{"compound": "triclinic Sr6Al4As5P3", "space_group": "P1", "method": "r2SCAN+D3(BJ)-ATM", "direction-averaged hole mass mh (harmonic mean) [m₀]": 0.361}
{"compound": "beta-molybdenum monoboride", "space_group": "Cmcm", "system": "+1% (010) biaxial strain, out-of-plane dimension fixed", "experiment": "unstrained MoB (β, Cmcm): band gap = 0 eV (metallic, no gap)", "method": "HSE06 hybrid DFT", "calculated energy gap [eV]": 0.0}
{"compound": "Al4TiO8", "space_group": "C2/m", "method": "DFT-LDA", "remark": "doubtful", "CBM effective mass [m₀]": 1.86}
{"compound": "triclinic TaNbTiSnS8", "space_group": "P-1", "method": "MN15-L", "average DOS within approximately ±0.4 eV of the Fermi level [states/eV per atom]": 0.415}
{"compound": "Pt9MgAl2", "space_group": "P-3m1", "method": "r2SCAN meta-GGA", "volume per atom [Å3/atom]": 15}
{"compound": "tetragonal CoIn2", "space_group": "P4/mmm", "method": "r2SCAN meta-GGA", "average DOS within approximately ±0.2 eV of the Fermi level [states/eV per atom]": 0.629, "⟨vF⟩ [10⁵ m/s]": 5.127}
{"compound": "Hg2ZnSeTe2", "space_group": "Imm2", "system": "at 6 GPa", "method": "r2SCAN meta-GGA", "remark": "without LO-TO splitting", "maximum zone-center phonon frequency (no LO-TO splitting) [cm⁻¹]": 217}
{"compound": "monoclinic Sc6Bi2SbS3", "space_group": "C2/m", "system": "uniaxial [010] strain of +1.6%", "method": "DFT (PBEsol)", "average DOS within approximately ±0.4 eV of the Fermi level [states/eV per atom]": 0.529, "strain energy [meV atom⁻¹]": 1.644, "stress along the uniaxial loading direction (positive for tension) [GPa]": 1.534}
{"compound": "RbNaCdO2", "space_group": "C2/m", "method": "HSE06 hybrid DFT", "volume per atom [Å3/atom]": 18}
{"compound": "rhombohedral Sn3SSe5", "space_group": "R3", "system": "+1.2% shear, axes [1-100] and [11-20]", "experiment": "unstrained Sn3SSe5 (alloy, P-3m1): optical gap = 1.41 eV (300 K, piezoreflectance)", "method": "GW (G0W0 from HSE06)", "calculated Eg (direct) [eV]": 1.760}
{"compound": "Sn2PtS4Se2", "space_group": "P3m1", "method": "HSE06+D3(BJ)", "calculated Eg (direct) [eV]": 1.992, "direction-averaged hole mass mh (harmonic mean) [m₀]": 0.957, "VRH shear modulus G [GPa]": 30.09, "modulus of elasticity (Hill average) [GPa]": 74.76, "elastic modulus C11 [GPa]": 161.3, "elastic modulus C12 [GPa]": 46.25}
{"compound": "monoclinic FePt2Ni2", "space_group": "C2/m", "method": "HISS", "calculated energy gap [eV]": 0.0}